compound & space group & case & theory & remark & result & expt. \\
\hline
Ga$_2$Al$_2$BAs$_5$ & R3m & +1.5% biaxial strain in the (10-10) plane & HSE06 & - & theoretical lowest direct band-gap energy E$_{dir}$ 0.735 eV; strain energy 5.100 meV per atom; average in-plane stress (σ$_{xx}$ + σ$_{yy}$)/2 (tensile > 0) 2.535 GPa & - \\
Rb$_2$PtH$_4$ & I4/mmm & - & PBEsol & - & theoretical lowest direct band-gap energy E$_{dir}$ 2.630 eV & - \\
MgV$_2$O$_6$ (magnesium metavanadate) & C2/m & - & r2SCAN & - & theoretical lowest direct band-gap energy E$_{dir}$ 3.137 eV & - \\
ScGaAlN$_3$ & P3m1 & -0.5% uniaxial strain along [1-100] & PBEsol & - & theoretical lowest direct band-gap energy E$_{dir}$ 1.918 eV & - \\
2H-carborundum & - & +1.6% uniaxial strain along [1-100], other dimensions held & PBEsol & - & theoretical lowest direct band-gap energy E$_{dir}$ 3.730 eV & unstrained SiC (3C, F-43m): smallest direct gap = 6.0 eV (298 K) \\
BeCd2S3 & P-3m1 & - & PBEsol & - & theoretical lowest direct band-gap energy E$_{dir}$ 1.007 eV & - \\
ferroelectric orthorhombic hafnium(IV) oxide & - & - & DD-RSH-CAM & - & theoretical lowest direct band-gap energy E$_{dir}$ 7.387 eV & HfO2 (monoclinic, P21/c): smallest direct gap = 5.61 eV (powder, 300 K, diffuse reflectance) \\
cristobalite-type aluminium orthophosphate & I$\bar{4}$ & - & PBEsol & - & theoretical lowest direct band-gap energy E$_{dir}$ 5.741 eV & - \\
BaO & P63/mmc & - & HISS+SOC & - & theoretical lowest direct band-gap energy E$_{dir}$ 4.083 eV & BaO (NaCl type, Fm-3m): smallest direct gap = 3.98 eV (single crystal, 2 K, direct gap at X point) \\
PbSn2Te2Se & C2 & - & LDA & doubtful: the gap is so narrow that the bands may be crossed or inverted & theoretical lowest direct band-gap energy E$_{dir}$ 0.067 eV & - \\
rock-salt potassium fluoride & - & +1.6% biaxial strain in the (111) plane & HLE16 & - & theoretical lowest direct band-gap energy E$_{dir}$ 8.609 eV & unstrained KF (Fm-3m): band gap = 11.0 eV \\
ZrSn$_2$N$_4$ & R3m & - & PBEsol & - & theoretical lowest direct band-gap energy E$_{dir}$ 0.984 eV & - \\
LaSbO$_4$ (lanthanum orthoantimonate) & I4$_1$/a & - & HSE06 & - & theoretical lowest direct band-gap energy E$_{dir}$ 4.586 eV & - \\
HfZr2SiC4 & P3m1 & +1.5% biaxial strain in the (11-20) plane & DD-r²SCANH & - & theoretical lowest direct band-gap energy E$_{dir}$ 1.633 eV & - \\
Li2TiF6 & P-31m & +2.25% shear strain between [0001] and [1-100] & DD-r²SCANH & - & theoretical lowest direct band-gap energy E$_{dir}$ 10.01 eV & - \\
cubic barium silicide & - & +2% biaxial strain in the (111) plane & HSE06 & - & theoretical lowest direct band-gap energy E$_{dir}$ 0.384 eV; strain energy 8.304 meV per atom; average in-plane stress (σ$_{xx}$ + σ$_{yy}$)/2 (tensile > 0) 2.530 GPa & BaSi2 (Pnma): smallest direct gap = 1.39 eV (film, 500 nm, 295 K, direct absorption edge from photocurrent spectrum) \\
Ca6SeTe3S2 & C2 & - & PBEsol & - & theoretical lowest direct band-gap energy E$_{dir}$ 1.965 eV & - \\
SiH3I & Pmn21 & at 1.5 GPa & TASK & - & theoretical lowest direct band-gap energy E$_{dir}$ 4.486 eV & - \\
Tl2HfCl2Br4 & C2/m & - & DD-r²SCANH & - & theoretical lowest direct band-gap energy E$_{dir}$ 5.310 eV & - \\
GaAl4Sb5 & Imm2 & - & DD-r²SCANH & - & theoretical lowest direct band-gap energy E$_{dir}$ 1.914 eV & Al0.8Ga0.2Sb (alloy, F-43m): band gap = 1.49 eV (300 K, cast ingot, p-type 8.6e17 to 2.8e18 cm-3, optical) \\
ScAlWO$_6$ & P$\bar{3}$1c & - & HISS & - & theoretical lowest direct band-gap energy E$_{dir}$ 5.187 eV & - \\
HgZnSe$_2$ & Cm & - & HSE06 & - & theoretical lowest direct band-gap energy E$_{dir}$ 0.919 eV & - \\
SbNS$_2$F$_6$ & C2/m & at 1 GPa & HSE06+D3(BJ) & - & theoretical lowest direct band-gap energy E$_{dir}$ 3.459 eV & - \\
Zn6SeSTe4 & I222 & -2.4% biaxial strain in the (010) plane & RS-DDH & - & theoretical lowest direct band-gap energy E$_{dir}$ 1.004 eV & - \\
Mg$_2$PbS$_3$ & P$\bar{3}$m1 & - & WC & - & theoretical lowest direct band-gap energy E$_{dir}$ 1.823 eV & - \\
AuAlS$_2$ & C2/c & +1.5% biaxial strain in the (001) plane, other dimensions held & HSE06 & - & theoretical lowest direct band-gap energy E$_{dir}$ 2.097 eV & - \\
4H-germanium & - & -0.8% uniaxial strain along [11-20] & HSE06 & - & theoretical lowest direct band-gap energy E$_{dir}$ 0.555 eV; strain energy 0.662 meV per atom; uniaxial stress (+ tensile, − compressive) -1.161 GPa & - \\
r-boron nitride & R3m & +2% biaxial strain in the (0001) plane, other dimensions held & HSE06 & - & theoretical lowest direct band-gap energy E$_{dir}$ 5.944 eV & BN (hexagonal (layered), P63/mmc): smallest direct gap = 6.42 eV (film, 300 K, photocurrent excitation spectroscopy) \\
Ag2InBiCl6 & R3 & on the lattice of Na2InBiCl6 & r2SCAN & - & theoretical lowest direct band-gap energy E$_{dir}$ 3.116 eV & - \\
YAuOS & Cmme & - & evGW0@PBEsol & - & theoretical lowest direct band-gap energy E$_{dir}$ 0.843 eV & - \\
CaZn2P2 & P-3m1 & -3% biaxial strain in the (0001) plane & WC & - & theoretical lowest direct band-gap energy E$_{dir}$ 1.227 eV & - \\
wurtzite magnesium telluride & - & -3% uniaxial strain along [11-20] & DD-PBE0 & - & theoretical lowest direct band-gap energy E$_{dir}$ 3.573 eV & unstrained MgTe (β, wurtzite, P63mc): band gap = 3.49 eV (direct) \\